cubic KCdF₃ [Pm3̄m] | WC | mean atomic volume 17.0 Å³/atom; vs measured: KCdF3 (Pnma): volume 16.13 Å³/atom (diffraction)
monoclinic ZnCdO₂ [Cm], +1% (010) biaxial strain | GGA-PBE | mean atomic volume 14.5 Å³/atom